First-principles data

Task: estimate the r²SCAN+rVV10 result for Ba1 Pt1 in P63/mmc.
Answer: volume 30 Å³/atom
Experiment gives it a volume of 30.01 Å³/atom (293 K, diffraction).

Task: estimate the r²SCAN+U result for antipovite (Cu5O2(PO4)2).
Answer: volume 11 Å³/atom
Measurements on it find a volume of 11.35 Å³/atom (diffraction).

Task: estimate the DFT-r2SCAN result for Lu3Mg2AlTi2O12 in I41/acd.
Answer: volume 11 Å³/atom

Task: estimate the DFT-r2SCAN result for O6 Sc1 Ta3 in P-62m.
Answer: volume 12 Å³/atom

Q: What does DFT-r2SCAN give for Fe1 Ni2 Pt1 in P4/mmm?
A: The volume is 12 Å³/atom.

Task: estimate the r²SCAN+rVV10 result for Al3 Mg1 P5 Si1 in C2221.
Answer: volume 21 Å³/atom

Q: What does DFT-r2SCAN give for As3 Hf2 K1 Te6 Zr4 in Cm?
A: The volume is 30 Å³/atom.

Q: What does r²SCAN+rVV10 give for Au1 Sb1 Te1 in P213?
A: The volume is 26 Å³/atom.

Task: estimate the r²SCAN+U result for Be4 O5 Zn1 in I-4.
Answer: volume 8 Å³/atom

Task: estimate the r²SCAN+rVV10 result for Cs1 Mo2 O6 in R3m.
Answer: volume 15 Å³/atom

Q: What does DFT-r2SCAN give for Ta1 Tc1 in Pm-3m?
A: The volume is 16 Å³/atom.
In the lab, it shows a volume of 15.96 Å³/atom (diffraction).

Task: estimate the r²SCAN+rVV10 result for Al1 P1 Si2 in R3m.
Answer: volume 20 Å³/atom

Task: estimate the DFT-r2SCAN result for Bi4 Ca3 Sc4 in Immm.
Answer: volume 29 Å³/atom

Task: estimate the DFT-r2SCAN result for S8 V5 in C2/m.
Answer: volume 17 Å³/atom

Task: estimate the DFT-r2SCAN result for As2 Ge2 S7 in P21/c.
Answer: volume 29 Å³/atom

Task: estimate the r²SCAN+U result for Cu3 O3 Pd1 in C2/c.
Answer: volume 13 Å³/atom